Simulation summary

Sc4Bi2AsTe (Cmmm) by DFT (LDA) -> N(E) within ~0.4 eV of EF 0.379 states/eV per atom, energy relative to the composition-weighted average of Sc4Bi3Te and Sc4As3Te in their Cmmm forms 15.80 meV per atom
Li2CaLa3Co3Cu3 (No. 5) by optB88-vdW -> N(E) within ~0.4 eV of EF 0.659 states/eV per atom
FeNiSb (P-62m) by DFT-r2SCAN (remark: not the ground state) -> N(E) within ~0.4 eV of EF 0.599 states/eV per atom, spin polarisation in the vicinity of the Fermi level -30.52 %, maximum zone-centre phonon frequency ω_max of the modelled cell 318.9 1/cm, largest single-site spin moment (m_max) 2.956 Bohr magnetons
Cu10InSn intermetallic (No. 12) by r2SCAN+SOC -> N(E) within ~0.4 eV of EF 0.271 states/eV per atom
PtAgBi2 intermetallic (No. 164) by DFT-PBEsol -> N(E) within ~0.4 eV of EF 0.380 states/eV per atom
Pb6S5 (lead sulfide) (No. 12), ε_biax = +1% in the (001) plane by WC -> N(E) within ~0.4 eV of EF 0.190 states/eV per atom
LuIn intermetallic (No. 123) by DFT-HSE06 -> N(E) within ~0.4 eV of EF 0.578 states/eV per atom, maximum zone-centre phonon frequency ω_max of the modelled cell 145.4 1/cm
InSb (P4/nmm) by DFT-PBEsol -> N(E) within ~0.4 eV of EF 0.360 states/eV per atom, maximum zone-centre phonon frequency ω_max of the modelled cell 144.8 1/cm
Sr2MnO3 (strontium manganese oxide) (No. 71) by DFT-PBEsol -> N(E) within ~0.4 eV of EF 0.170 states/eV per atom, spin polarisation in the vicinity of the Fermi level -33.07 %, largest single-site spin moment (m_max) 2.754 Bohr magnetons
NbSnS4 (C2/m) by r2SCAN+D3(BJ) -> N(E) within ~0.4 eV of EF 0.352 states/eV per atom
CoPtCu10 intermetallic (No. 12), at p = 1.5 GPa by DFT-PBEsol -> N(E) within ~0.4 eV of EF 0.578 states/eV per atom, spin polarisation in the vicinity of the Fermi level -42.60 %, largest single-site spin moment (m_max) 1.330 Bohr magnetons
ZrTiCo6Al4 intermetallic (No. 139) by DFT-r2SCAN -> N(E) within ~0.4 eV of EF 0.447 states/eV per atom, spin polarisation in the vicinity of the Fermi level 43.45 %, maximum zone-centre phonon frequency ω_max of the modelled cell 375.3 1/cm, largest single-site spin moment (m_max) 0.862 Bohr magnetons, energy relative to the composition-weighted average of TiCo3Al2 and ZrCo3Al2 in their P4/mmm forms 4.976 meV per atom
ordered Sn0.5Ge0.5Pb2 (No. 156) by vdW-DF3-opt2 -> N(E) within ~0.4 eV of EF 0.279 states/eV per atom
TaNbPt2S6Se2 (No. 8), -4.5% (001) biaxial strain, out-of-plane dimension fixed by HSE06+D3(BJ) -> N(E) within ~0.4 eV of EF 0.221 states/eV per atom, strain energy 45.12 meV per atom, average in-plane stress (σxx + σyy)/2 (tensile > 0) -10.00 GPa
Ba2FeO3 (barium iron oxide) (No. 71) by PBEsol+SOC -> N(E) within ~0.4 eV of EF 0.416 states/eV per atom, largest single-site spin moment (m_max) 2.917 Bohr magnetons, highest atom-resolved orbital moment mL in absolute value 0.083 Bohr magnetons
Zr6Al3CN2 (C2/m) by DFT-r2SCAN -> N(E) within ~0.4 eV of EF 0.340 states/eV per atom
LaCo4Al intermetallic (No. 65) by optB88-vdW -> N(E) within ~0.4 eV of EF 1.354 states/eV per atom, spin polarisation in the vicinity of the Fermi level -56.05 %, largest single-site spin moment (m_max) 1.169 Bohr magnetons
Ti3NbC (titanium niobium carbide) (No. 221) by DFT (LDA) -> N(E) within ~0.4 eV of EF 1.077 states/eV per atom
NbTa2Ru3 intermetallic (No. 65) by BEEF-vdW -> N(E) within ~0.4 eV of EF 1.010 states/eV per atom
Cu2SiTe2S (Cm) by DFT-HSE06 -> N(E) within ~0.4 eV of EF 0.167 states/eV per atom, energy relative to the composition-weighted average of Cu2SiS3 and Cu2SiTe3 in their Imm2 forms 93.56 meV per atom
NaCl-type InSe by AM05 -> N(E) within ~0.4 eV of EF 0.470 states/eV per atom
Ba4Mg2PdAuSn4 (No. 44) by DFT-HSE06 -> N(E) within ~0.4 eV of EF 0.657 states/eV per atom
Nb2Mn intermetallic (No. 140) by MS0 -> N(E) within ~0.4 eV of EF 1.018 states/eV per atom, spin polarisation in the vicinity of the Fermi level -8.49 %, largest single-site spin moment (m_max) 1.597 Bohr magnetons
Pb4S6SeTe (No. 160), in the Sn4S6SeTe lattice by TM -> N(E) within ~0.4 eV of EF 0.383 states/eV per atom
Pt8Ni2ZnHg (I4/mmm) by DFT-r2SCAN -> N(E) within ~0.4 eV of EF 0.672 states/eV per atom, spin polarisation in the vicinity of the Fermi level -23.88 %, largest single-site spin moment (m_max) 1.077 Bohr magnetons
Mn3PtC (manganese platinum carbide) (No. 115), in the Mn3PtN lattice by MS-B86bl -> N(E) within ~0.4 eV of EF 0.449 states/eV per atom, largest single-site spin moment (m_max) 3.268 Bohr magnetons
WInO4 (tungsten indium oxide) (No. 14), -2.4% uniaxial deformation along [100] by DFT-r2SCAN -> N(E) within ~0.4 eV of EF 0.399 states/eV per atom, strain energy 3.193 meV per atom, applied uniaxial stress (σ > 0 for tension) -3.454 GPa
In5P2AsNSb (No. 8) by DFT-HSE06 -> N(E) within ~0.4 eV of EF 0.039 states/eV per atom
Y4PSbBi2 (No. 10) by optB88-vdW -> N(E) within ~0.4 eV of EF 0.193 states/eV per atom
CrAu4 intermetallic (No. 12), ε_biax = +1.5% in the (001) plane by DFT-HSE06 -> N(E) within ~0.4 eV of EF 0.262 states/eV per atom, largest single-site spin moment (m_max) 4.114 Bohr magnetons, strain energy 3.437 meV per atom, average in-plane stress (σxx + σyy)/2 (tensile > 0) 2.166 GPa; vs lab value: unstrained CrAu4 (Au4X structure, I4/m): ordered moment = 3.2 μB (for Cr, literature magnetic measurement)
ScZr4 intermetallic (No. 87) by TM -> N(E) within ~0.4 eV of EF 1.432 states/eV per atom
SnIn4Te7 (tin indium telluride) (No. 164) by rVV10 -> N(E) within ~0.4 eV of EF 0.421 states/eV per atom, Voigt–Reuss–Hill shear modulus 10.82 GPa, isotropic Young's modulus in the Voigt–Reuss–Hill (VRH) scheme 29.41 GPa, c11 61.95 GPa, c12 28.76 GPa, c13 25.35 GPa